crystal; symmetry; system; measured; method; remark; result
Ga2Ta5C3; #166; -; -; r2SCAN; -; electronic density of states near the Fermi level (within about 0.2 eV) 0.206 states/eV per atom
Co2MnGe; #225; biaxial ε_∥ = -1.6%, (001) plane; unstrained Co2MnGe (Fm-3m): ordered moment = 3.25 μB (for Mn, XMCD); TASK; -; "electronic density of states near the Fermi level (within about 0.2 eV) 0.407 states/eV per atom; ⟨v_F⟩ 4.845 10⁵ m/s; DOS spin polarization near E_F 15.85 %; largest atomic spin magnetic moment 3.493 Bohr magnetons"
Ga2Hf3; #127; biaxial ε_∥ = +2%, (001) plane; -; r2SCAN+SOC; -; "electronic density of states near the Fermi level (within about 0.2 eV) 0.934 states/eV per atom; ⟨σ_∥⟩ (tension positive) 1.203 GPa"
WCo3Si5; I-4m2; +1.6% biaxial strain in the (001) plane, other dimensions held; -; HSE06; -; "electronic density of states near the Fermi level (within about 0.2 eV) 0.197 states/eV per atom; energy relative to the unstrained structure 9.943 meV atom⁻¹; ⟨σ_∥⟩ (tension positive) 7.259 GPa"
Sc4SnSe3; Cmmm; -; -; PBEsol; -; electronic density of states near the Fermi level (within about 0.2 eV) 0.463 states/eV per atom
InAg4Sc5; #123; -; -; MS2; -; electronic density of states near the Fermi level (within about 0.2 eV) 0.725 states/eV per atom
ScLu2O2; #139; -; -; WC; -; electronic density of states near the Fermi level (within about 0.2 eV) 0.855 states/eV per atom
MoWMg2; #99; -; -; r2SCAN; -; "electronic density of states near the Fermi level (within about 0.2 eV) 0.658 states/eV per atom; ⟨v_F⟩ 3.692 10⁵ m/s"
SnGe3Pb6; #119; biaxial ε_∥ = -1.5%, (001) plane; -; BLYP; -; electronic density of states near the Fermi level (within about 0.2 eV) 0.190 states/eV per atom
MnFe6Pt; Pmm2; on the lattice of MnFe6Ni; -; PBEsol; -; "electronic density of states near the Fermi level (within about 0.2 eV) 1.103 states/eV per atom; DOS spin polarization near E_F 8.86 %; largest atomic spin magnetic moment 2.424 Bohr magnetons"
ZnCo2Lu3; #123; with the lattice vectors of Y3Co2Zn; -; LDA+U; -; "electronic density of states near the Fermi level (within about 0.2 eV) 0.755 states/eV per atom; largest atomic spin magnetic moment 0.000 Bohr magnetons"
MoW6; C2/m; at 3 GPa; -; PBEsol; -; electronic density of states near the Fermi level (within about 0.2 eV) 0.486 states/eV per atom
Co4Cu; I4/m; -; -; LDA; -; "electronic density of states near the Fermi level (within about 0.2 eV) 1.044 states/eV per atom; DOS spin polarization near E_F -64.76 %; largest atomic spin magnetic moment 1.544 Bohr magnetons"
Al2CuPd6; #69; -; -; PBEsol+SOC; -; electronic density of states near the Fermi level (within about 0.2 eV) 0.349 states/eV per atom
Ni3Pd2PtCo4; #99; 20 GPa; -; PBEsol+SOC; -; "electronic density of states near the Fermi level (within about 0.2 eV) 1.251 states/eV per atom; largest atomic spin magnetic moment 1.739 Bohr magnetons; magnitude of the largest atomic orbital magnetic moment 0.087 Bohr magnetons"
Cu2Se; Cmcm; -; -; r2SCAN; -; "electronic density of states near the Fermi level (within about 0.2 eV) 0.038 states/eV per atom; modulus of rigidity (Hill average) 20.24 GPa; polycrystalline Young's modulus (Hill) 53.30 GPa; Hill-averaged Poisson ratio 0.317; speed of sound (longitudinal, polycrystalline) 3.434 km/s; v_t (polycrystal) 1.779 km/s"
InAlMn2; #123; -; -; PBEsol; -; "electronic density of states near the Fermi level (within about 0.2 eV) 0.893 states/eV per atom; ⟨v_F⟩ 2.994 10⁵ m/s; DOS spin polarization near E_F -41.99 %; largest atomic spin magnetic moment 2.553 Bohr magnetons; orbital magnetic moment of the most magnetic element 0.047 Bohr magnetons"
Ni2Pd; #164; -; -; PBEsol; doubtful; "electronic density of states near the Fermi level (within about 0.2 eV) 1.679 states/eV per atom; magnetocrystalline anisotropy energy E_MCA (positive favors an easy axis) 0.101 meV atom⁻¹; uniaxial magnetocrystalline anisotropy constant K_u (positive for easy axis) 1.352 MJ/m³"
TaFeLaBaO6; #82; uniaxially strained by -2.4% along [100]; -; LDA; -; "electronic density of states near the Fermi level (within about 0.2 eV) 0.401 states/eV per atom; DOS spin polarization near E_F -100 %; largest atomic spin magnetic moment 3.461 Bohr magnetons"
BiLuLa3Sb3; #38; +1.5% biaxial strain in (001), no Poisson relaxation; -; PBEsol; -; "electronic density of states near the Fermi level (within about 0.2 eV) 0.148 states/eV per atom; energy relative to the unstrained structure 5.739 meV atom⁻¹; ⟨σ_∥⟩ (tension positive) 1.901 GPa"
Ga4SSe5; #12; -; -; r2SCAN-L; -; electronic density of states near the Fermi level (within about 0.2 eV) 0.122 states/eV per atom
BaSnAs; P21/m; -; -; LDA; doubtful; electronic density of states near the Fermi level (within about 0.2 eV) 0.586 states/eV per atom
AuZnSb; #186; -; -; OFR2; -; electronic density of states near the Fermi level (within about 0.2 eV) 0.384 states/eV per atom
NbIr; P4/mmm; -; -; GW (G₀W₀@PBEsol); -; "electronic density of states near the Fermi level (within about 0.2 eV) 0.787 states/eV per atom; ⟨v_F⟩ 6.372 10⁵ m/s"